| Compound | Space group | expt. | Functional | Spin moment of Cr [μB] |
|---|---|---|---|---|
| mercury chromium sulfide (HgCr2S4) | Fd-3m, cubic | ordered moment = 2.7 μB (for Cr, give or take 0.1, at 1.5 K, by neutron diffraction, on a powder) | DFT-HSE06 | 2.87 |